1. 1T-Ta₂CS₂ in P3̄m1: r²SCAN ρ 8.75 g/cm3, E_compound − E_competing phases 12 meV per atom, energy of cohesion 6.95 eV per atom, DOS at the Fermi level 0.27 per eV per atom
2. TaWB2 in P21/m, (210) surface: r²SCAN adsorption energy of the undissociated N₂ molecule with the r²SCAN meta-GGA -0.77 eV
3. LiCaB₉ in C2/m: r²SCAN bulk modulus B0 145 GPa
4. Sr₃Ni₂In₃ in C2/m: r²SCAN magnetic moment 0.0 μB/atom
5. Ni₁₈Ge₇Si₂ in R3m: r²SCAN magnetic moment 0.0 μB/atom
6. In in P6̄m2: r2SCAN+rVV10 formation energy 0.0 eV per atom
7. Mg9Zn2GaSe12 in Cm: HSEsol formation energy -1.2 eV per atom
8. CaHf₄CN₄(101̄10) in R3̄m: r²SCAN (remark: on (1 0 −1 10), N next to Ca, H to N) adsorption energy ΔE_ads of NH₃ dissociated into neighboring fragments, calculated with r2SCAN -0.84 eV
9. UO2(OH)2 in Pbca, (001) surface: r2SCAN+rVV10 surface energy per unit area 0.3 J/m2
10. PbZnO2 in P-3m1: r²SCAN mean atomic volume 18 A^3/atom
11. GeSi₈ in P2₁/m: r2SCAN+rVV10 formation energy 0.0 eV per atom
12. HfTi₂Ru₂Ir(101̄2) in P3̄m1: learned potential, on a structure that it relaxed and DFT didn't MLIP adsorption energy of CO at the MLIP-relaxed geometry, without DFT relaxation -1.94 eV
13. Li10Mg2O7 in C2/m: HSE calculated E_gap 5.8 eV
14. KNaSr₄Ti₄Ta₂N₁₂ in P4/nmm: r²SCAN bulk modulus B0 115 GPa
15. PbSb2O6-type NiSb₂O₆: r2SCAN+U mean atomic volume 11 A^3/atom
16. KTh₂(PO₄)₃ in P2₁3: r²SCAN mean atomic volume 18 A^3/atom; vs experimental value: KTh2(PO4)3 (C2/c): volume = 13.34 Å³/atom (diffraction)
17. SrPdSe in F4̄3m: r²SCAN ρ 6.20 g/cm3, E_compound − E_competing phases 443 meV per atom, energy of cohesion 3.95 eV per atom
18. NaCa3SiS3 in Pban: r²SCAN formation energy -1.8 eV per atom
19. Cs₅Na₄Te₄ in I4/mmm: r2SCAN+rVV10 magnetic moment 0.1 μB/atom
20. Cr₅Se₈ in C2/m: r²SCAN formation energy -0.8 eV per atom
21. CaAs₂O₆ in P3̄1m: r²SCAN ρ 4.58 g/cm3, E_compound − E_competing phases -79 meV per atom, energy of cohesion 4.67 eV per atom
22. Dy₂CuGa₂O₇ in Pnnm: r²SCAN bulk modulus B0 142 GPa
23. W₁₆Mo₁₅Os in Immm: r²SCAN calculated E_gap 0.0 eV
24. Bi₂WO₆ in C2/m: r²SCAN magnetic moment 0.0 μB/atom